Formula & Space group & System & Method & Remark & Result & measured \\
\hline
F4 Sr1 Zn1 & Cmc21, No. 36 & - & GGA-PBEsol & - & B0 71 GPa & - \\
Al3 As1 P1 Sb1 & Imm2, No. 44 & - & GGA-PBEsol & - & heat of formation -0.33 eV atom⁻¹ & - \\
FePtGe2 & P21 & +1.2% biaxial strain in the (001) plane & PET-OMat-S (machine-learned potential) & - & V/N 14.9 A^3/atom & - \\
Ge2 S2 Sb2 Te3 & Cm, No. 8 & - & r²SCAN & - & hole conductivity effective mass (directional harmonic mean) 0.176 m0 & - \\
Cd3 Pd1 & Pm-3m, No. 221 & - & GGA-PBE & doubtful & average nearest-neighbour interatomic distance 3.013 Å; lattice constant a 4.262 Å; average distance from the Cd site to its 12 nearest neighbors 3.013 Å & - \\
Fe4Co5Ni & P4/mmm & +3% uniaxial strain along [100] & r²SCAN & - & density of states within about 0.2 eV of the Fermi energy 0.510 states/eV per atom; electron spin polarization in an energy window around EF -45.08 %; maximum local spin moment 3.003 Bohr magnetons; E(ε) − E(0) 5.389 meV/atom; σ (uniaxial, tension positive) 4.822 GPa & - \\
ordered W0.5Mo0.5O2 & - & 2D slab & HSE & - & calculated VBM–CBM gap 1.73 eV & - \\
Hg1 Pb1 Se2 & R-3m, No. 166 & under 1 GPa pressure & WC & - & density of states within about 0.2 eV of the Fermi energy 0.225 states/eV per atom; mean Fermi speed 4.847 10⁵ m/s & - \\
ordered Si0.5Ge0.5 & Imm2, No. 44 & uniaxially strained by -1.6% along [100] & PET-MAD-S 1.6 (machine-learned potential) & - & E(ε) − E(0) 2.207 meV/atom; σ (uniaxial, tension positive) -2.095 GPa & - \\
L12 YAl3 & Pm-3m, No. 221 & - & GGA-PBEsol & without LO-TO splitting & highest phonon wavenumber at q = 0 (without LO–TO splitting) 299 cm^-1 & - \\
CsAu3Se2 & P-3m1 & -2.25% biaxial strain in the (10-10) plane & GGA-PBEsol & - & lowest Γ-point phonon frequency excluding acoustic modes (imaginary reported as negative) 37.27 cm^-1; average high-frequency dielectric constant 7.025; polarization-averaged long-wavelength refractive index 2.651 & - \\
PbHfO2S & P4/mmm & - & AM05 & - & V/N 17.1 A^3/atom & - \\
Mo2Ru2CP3 & P3m1 & - & GGA-PBE & - & density of states within about 0.2 eV of the Fermi energy 0.669 states/eV per atom & - \\
Mg1 Na1 Sb1 & P4/nmm, No. 129 & - & r²SCAN & - & Voigt–Reuss–Hill shear modulus 17.86 GPa; Hill-averaged Young's modulus 44.56 GPa; second-order elastic constant C11 68.84 GPa; second-order elastic constant C12 4.91 GPa; second-order elastic constant C13 15.68 GPa & - \\
TiTa2Co9 & P4/mmm & at 10 GPa & GGA-PBE & - & density of states within about 0.4 eV of the Fermi energy 1.021 states/eV per atom & - \\
Al2NP & P3m1 & -3% biaxial strain in the (0001) plane & GGA-PBE & - & εzz (z normal to the (0001) plane) 1.646 % & - \\
Nb1 S2 & - & 2D slab & r²SCAN & - & workfunction 5.40 eV & - \\
MnWCoNi & Fmmm & - & PET-OMAD-S (machine-learned potential) & - & V/N 11.5 A^3/atom & - \\
ordered InP0.5As0.5 & Fdd2, No. 43 & - & HSE06@PBE & - & calculated VBM–CBM gap 0.79 eV & - \\
Ba3 Hf2 O9 Sn1 & P4/mmm, No. 123 & - & r²SCAN & doubtful: it includes the strain energy of another functional's geometry & heat of formation -3.31 eV atom⁻¹ & - \\
rock-salt KCl & Fm-3m & - & SevenNet-0 (machine-learned potential) & - & V/N 32.3 A^3/atom & volume = 31.08 Å³/atom (298 K, diffraction) \\
Ca1 Mn1 Sb2 & I4/mmm, No. 139 & - & PET-OMat-S (machine-learned potential) & not the ground state; without LO-TO splitting & highest phonon wavenumber at q = 0 (without LO–TO splitting) 206 cm^-1 & - \\
O4 Ti1 V1 & Pmn21, No. 31 & - & AM05 & doubtful: it includes the strain energy of another functional's geometry & energy difference ΔE with respect to the P21/c phase 5.91 meV/atom & - \\
3R-MoS2 & - & +2.4% strain along the [11-20] axis, no transverse cell relaxation & LDA & - & hole conductivity effective mass (directional harmonic mean) 0.604 m0; E(ε) − E(0) 7.282 meV/atom; σ (uniaxial, tension positive) 5.589 GPa & unstrained MoS2 (2H, P63/mmc): hole mass = 0.8 m_e (in the basal plane, 20 K, ARPES) \\
Al3 As1 Sb2 & Imm2, No. 44 & - & GGA-PBEsol & - & B0 59 GPa & - \\
wurtzite InN & P63mc, No. 186 & [0001]–[1-100] shear strain: +1.2% & GGA-PBEsol & without LO-TO splitting & highest phonon wavenumber at q = 0 (without LO–TO splitting) 560 cm^-1 & InN (F-43m): highest zone-centre phonon = 457 cm⁻¹ (film, Raman scattering) \\
dyscrasite (Ag3Sb) & Pmm2, No. 25 & +2% (100) biaxial strain & GGA-PBEsol & - & density of states within about 0.2 eV of the Fermi energy 0.319 states/eV per atom & - \\
Ti2SiGe & Pmmm & +1% biaxial strain in the (001) plane & LDA & - & density of states within about 0.2 eV of the Fermi energy 0.556 states/eV per atom; average in-plane normal stress (+ tensile, − compressive) 2.225 GPa & - \\
Ag5 Fe1 O4 & Aea2, No. 41 & - & PBE+U & - & V/N 15.4 A^3/atom & - \\
Nb1 S1 Te1 & P3m1, No. 156 & ordered P3m1 structure with 20% unlike-atom pairs & PBE+D3(BJ) & - & E − E(P-6m2 order, 30% unlike pairs) -6.011 meV/atom & - \\
ordered Si0.5Sn0.5 & Cm, No. 8 & +2% (001) biaxial strain & GGA-PBEsol & - & V/N 21.4 A^3/atom & - \\
Al1 As2 Ga3 N2 & P3m1, No. 156 & - & r2SCAN+D3(BJ) & - & calculated VBM–CBM gap 0.00 eV & - \\